According to LDA, trigonal CaMgHg2Al2 [P-3m1] has an electronic density of states near the Fermi level (within about 0.2 eV) of 0.344 states/eV per atom.

According to r2SCAN-L, tetragonal CSe2 [P42/mnm] has a calculated bandgap of 2.54 eV.

According to r²SCAN, tetragonal Mn2Ni2PdCu [P4/mmm] has a theoretical density of 8.634 g/cc and an average nearest-neighbor distance of 2.518 Å.

At the r²SCAN level, monoclinic UCu2P2O10 [C2/m] (+2% biaxial strain in the (010) plane) shows a calculated smallest valence-to-conduction band gap at the same k-point of 1.616 eV.

According to SevenNet-0 (machine-learned potential), rhombohedral ordered CdS0.5Se0.5 [R-3m] has a formation energy of -0.49 eV per atom.

At the rev-vdW-DF2 level, monoclinic Hf2TaS4Se2 [Cm] shows a formation energy of -1.39 eV per atom.

At the HSE06+D3 level, hexagonal ordered W0.5Mo0.5Se2 [P-6m2] (P-6m2 order with 0% unlike pairs) shows an atomic volume of 20.2 A^3/atom.

At the r²SCAN level, trigonal Al2B6N5P3 [P3m1] (+1% uniaxial strain along [1-100]) shows an atomic volume of 9.4 A^3/atom.

According to r²SCAN, PdNiAu6 [I4/mmm] (+2% biaxial strain in the (001) plane) has an electronic density of states near the Fermi level (within about 0.2 eV) of 0.387 states/eV per atom, an energy relative to the unstrained structure of 1.360 meV/atom and an average in-plane normal stress (+ tensile, − compressive) of 0.747 GPa.

At the HSE06 level, rhombohedral CdIn2O4 [R3m] shows an atomic volume of 13.8 A^3/atom. Experimentally, CdIn2O4 (Fd-3m) has a volume of 13.75 Å³/atom (diffraction).

According to r2SCAN-L, tetragonal AgCrRh2 [P4/mmm] has an electronic density of states near the Fermi level (within about 0.2 eV) of 1.049 states/eV per atom and an average electron speed at the Fermi level of 3.915 10⁵ m/s.

According to rVV10, 3R-Ta2CS2 (+3% biaxial strain in the (0001) plane) has an atomic volume of 17.0 A^3/atom.

According to SCAN, inverse perovskite LiSrH3 [Pm-3m] has a formation energy of -0.61 eV per atom.

According to LDA+U, monoclinic Ba2UP2O10 [C2/m] has an atomic volume of 14.7 A^3/atom. Experiment gives it a volume of 15.35 Å³/atom (293 K, diffraction).

At the SCAN+rVV10 level, rhombohedral ordered Cr3Sn0.5Si0.5 [R-3] shows a calculated bandgap of 0.00 eV.

According to LDA, cubic Ti6PdPt [Pm-3] (remark: doubtful: it includes the strain energy of another functional's geometry) has a formation energy of -0.53 eV per atom.

According to HSE06, tetragonal Zr3SiO8 [I-42m] has a calculated bandgap of 5.70 eV.

At the PBEsol level, hexagonal Ta3Ru3GeSi2 [P-62m] shows a second-order elastic constant C33 of 348.5 GPa, a second-order elastic constant C44 of 118.0 GPa, a ν (Hill average) of 0.312, an aggregate compressional wave velocity V_P of 5.724 km s⁻¹, a S-wave velocity of the polycrystalline material of 2.991 km s⁻¹ and a Debye temperature from elastic constants of 406.9 K.

At the HSE06 level, triclinic C4H12I4N2 [P-1] shows an atomic volume of 16.2 A^3/atom. In the lab, it shows a volume of 14.74 Å³/atom (295 K, diffraction).

According to OFR2, orthorhombic Pd3Ag2Bi [Cmmm] (on the lattice of Pd3Ag2Sn) has an electronic density of states near the Fermi level (within about 0.2 eV) of 0.423 states/eV per atom.

At the LAK level, Ga2SeSTe [Cc] shows a conduction-band effective mass of 0.43 mₑ.

According to PBEsol, rhombohedral Mg2YSbO6 [R3] has a formation energy of -2.63 eV per atom.

At the LDA level, In2PbF4 [I4/mmm] shows a conduction-band effective mass of 0.26 mₑ.

According to HSE06, MgCd2ZnTe4 [R3m] (-0.75% biaxial strain in the (0001) plane) has a calculated bandgap of 1.75 eV.